First-principles data

We ran DFT-PBE on MgCd2O3 (Cmc21) and found that its average volume per atom is 15 Å³ per atom.
We ran DFT-PBE on WO3 (P1) (-0.75% (001) biaxial strain) and found that its average volume per atom is 16 Å³ per atom. In experiments on unstrained WO3 (P21/c), the volume is 13.22 Å³/atom (diffraction).
We ran PBE+U on Ba4VRuO8 (P4/mmm) and found that its average volume per atom is 15 Å³ per atom.
When delafossite CuCrO2 is calculated with DFT-PBE, the average volume per atom is 11 Å³ per atom. In experiments on CuCrO2 (R-3m), the volume is 10.91 Å³/atom (diffraction).
We ran DFT-PBEsol on CuCo6 (Cmcm) and found that its average volume per atom is 11 Å³ per atom.
When Hf2Ni (I4/mcm) is calculated with SevenNet-0 (machine-learned potential), the average volume per atom is 18 Å³ per atom. In experiments on it, the volume is 17.95 Å³/atom (diffraction).
We ran DFT-PBE on RuNi (R-3m) (+0.75% (0001) biaxial strain) and found that its average volume per atom is 13 Å³ per atom.
We ran DFT (LDA) on Ag3CuCl2Br2 (R-3m) (at 4 GPa) (remark: doubtful: it relaxed to a cell whose proportions differ from the given one's by over 8%) and found that its average volume per atom is 18 Å³ per atom.
We ran PET-OMat-S (machine-learned potential) on Li3CaMnAs3 (R-3) and found that its average volume per atom is 20 Å³ per atom.
When CuSnO2 (Imma) is calculated with PET-OMat-S (machine-learned potential) (remark: not the ground state), the average volume per atom is 20 Å³ per atom.
When cubic LaAlO3 (Pm-3m) (+1.5% biaxial strain in the (001) plane) is calculated with DFT-PBEsol, the average volume per atom is 11 Å³ per atom. As measured, unstrained LaAlO3 (Pm-3m) has a volume of 11.11 Å³/atom (diffraction).
We ran DFT-PBEsol on wurtzite CdTe (P63mc) (started as wurtzite) and found that its average volume per atom is 34 Å³ per atom. Experimentally, CdTe (F-43m) has a volume of 34.01 Å³/atom (diffraction).
When RuCo2PtAl4 (Cmmm) (-1% (001) biaxial strain) is calculated with DFT (LDA), the average volume per atom is 12 Å³ per atom.
We ran rigid-ion Morse (force field) on SnGeSi2O8 (Cmmm) (+1.6% biaxial strain in the (001) plane) and found that its average volume per atom is 10 Å³ per atom.
When Ca3BiNiO6 (C2/c) is calculated with PBE+U, the average volume per atom is 15 Å³ per atom.
When BaPbHf2O6 (Cm) is calculated with DFT-r2SCAN (remark: doubtful), the average volume per atom is 14 Å³ per atom.
When Ba2CuTeO6 (I4/mmm) is calculated with DFT-PBEsol, the average volume per atom is 13 Å³ per atom. In experiments on Ba2CuTeO6 (I4/m), the volume is 13.50 Å³/atom (diffraction).
We ran WC on Hg2Cd3S4Se (R3m) and found that its average volume per atom is 26 Å³ per atom.
When Mg3ZnO4 (Cmmm) is calculated with SevenNet-l3i5+D3(BJ) (machine-learned potential), the average volume per atom is 9 Å³ per atom.
We ran DFT-PBE on ScAlIn2O6 (R3) (-4.5% uniaxial strain parallel to [0001]) and found that its average volume per atom is 11 Å³ per atom.
When SiSn (Cm) (+1% (010) biaxial strain) is calculated with DFT-PBEsol, the average volume per atom is 27 Å³ per atom.
We ran MACE-MPA-0 (machine-learned potential) on Cu2GaAlO4 (P-3m1) (+3% (0001) biaxial strain) and found that its average volume per atom is 11 Å³ per atom.
We ran PET-OMat-S (machine-learned potential) on ScNbSn4 (F222) (+3% (010) biaxial strain) and found that its average volume per atom is 23 Å³ per atom.
We ran GFN1-xTB (tight binding) on GaAl4P5 (Cm) (-2% (001) biaxial strain) and found that its average volume per atom is 21 Å³ per atom.
When cubic TlI (Pm-3m) is calculated with DFT (LDA), the average volume per atom is 33 Å³ per atom. In the lab, it shows a volume of 36.99 Å³/atom (diffraction).
When MoRu3 (P-6m2) (+3% uniaxial strain along [11-20]) is calculated with PET-OMat-S (machine-learned potential), the average volume per atom is 14 Å³ per atom.
When BTaC2 (P3m1) is calculated with DFT-r2SCAN, the average volume per atom is 10 Å³ per atom.
We ran PET-OMat-S (machine-learned potential) on Rb3MoI6 (Fm-3m) (15 GPa) and found that its average volume per atom is 32 Å³ per atom.
We ran MACE-MPA-0 (machine-learned potential) on TiCoPtAl (P4mm) and found that its average volume per atom is 14 Å³ per atom.
When In6SbAs2P3 (P31m) (+2% (0001) biaxial strain) is calculated with PET-MAD-S 1.6 (machine-learned potential), the average volume per atom is 29 Å³ per atom.
When WReO6 (P4/mmm) is calculated with DFT-PBEsol, the average volume per atom is 14 Å³ per atom.
We ran MACE-MPA-0 (machine-learned potential) on PtIr3Ge2Si2 (Amm2) and found that its average volume per atom is 15 Å³ per atom.